| Crystal | Space group | measured | Functional | Volume [Å³ per atom] |
|---|---|---|---|---|
| PdCs2C2 | P-3m1 | volume 29.02 Å³/atom (diffraction) | DFT-PBEsol | 28.2 |